Simulation summary

Task: estimate the r²SCAN+rVV10 result for Th2RuPdBi2 [P-4m2, tetragonal].
Answer: heat of formation -0.8 eV atom⁻¹

Q: What does r²SCAN+rVV10 give for LuThSb2Te2 [P4mm, tetragonal]?
A: The heat of formation is -1.2 eV atom⁻¹.

Task: estimate the DFT (r2SCAN) result for hafnium silicon telluride (HfSiTe) [P4/nmm, tetragonal].
Answer: heat of formation -0.8 eV atom⁻¹

Q: What does DFT (r2SCAN) give for Bi2HgTe3 [P-3m1, trigonal]?
A: The heat of formation is -0.2 eV atom⁻¹.

Q: What does r²SCAN+rVV10 give for LaSI [Pbca]?
A: The heat of formation is -2.2 eV atom⁻¹.

Q: What does r²SCAN+rVV10 give for Li2HfI6 [P-31m, trigonal]?
A: The heat of formation is -1.2 eV atom⁻¹.

Task: estimate the r²SCAN+rVV10 result for AcGeBi [Cmcm].
Answer: heat of formation -0.8 eV atom⁻¹

Q: What does r²SCAN+rVV10 give for ZnAlSbTe [Cc, monoclinic]?
A: The heat of formation is -0.3 eV atom⁻¹.

Q: What does r²SCAN+rVV10 give for K2Pb2As4S9 [P1]?
A: The heat of formation is -0.5 eV atom⁻¹.

Task: estimate the r²SCAN+rVV10 result for BaZnS2 [Cmc2_1, orthorhombic].
Answer: heat of formation -1.7 eV atom⁻¹

Task: estimate the r²SCAN+rVV10 result for Lu2IrH2 [I4/mmm, tetragonal].
Answer: heat of formation -0.9 eV atom⁻¹

Measurements on CeSiO4 (I41/amd) find a formation enthalpy of -1972 kJ/mol, or -3.406 eV/atom (powder, 298 K, oxide melt solution calorimetry).
Task: estimate the DFT (r2SCAN) result for zircon-type cerium(IV) silicate.
Answer: heat of formation -3.3 eV atom⁻¹

Task: estimate the DFT-PBEsol result for ordered Ba0.5Ca0.5RhH3 [Fm-3m, cubic].
Answer: heat of formation -0.6 eV atom⁻¹

Task: estimate the DFT-PBEsol result for BaTaNbO6 [Pmc21].
Answer: heat of formation -3.0 eV atom⁻¹

Task: estimate the r²SCAN+rVV10 result for InNbF6 [P4_2/mcm, tetragonal].
Answer: heat of formation -3.0 eV atom⁻¹

Q: What does DFT (r2SCAN) give for CsZn4Sb3 [P-43m]?
A: The heat of formation is -0.1 eV atom⁻¹.